formula; symmetry; system; functional; V/N [Å3/atom]; measured
rocksalt scandium monoselenide; Fm-3m, cubic; uniaxially strained by -0.75% along [110]; SevenNet-l3i5 (machine-learned potential); 20.5; unstrained ScSe (Fm-3m): volume = 20.09 Å³/atom (diffraction)
2H-SiC; P63mc; -; DFT (PBEsol); 10.4; volume = 10.34 Å³/atom (diffraction)
TiW3Al2C2; P3m1; -; DFT (r2SCAN); 13.2; -
ZB gallium monoarsenide; -; biaxially strained by +1.2% in the (001) plane; DFT (PBE); 24.3; unstrained GaAs (F-43m): volume = 22.59 Å³/atom (diffraction)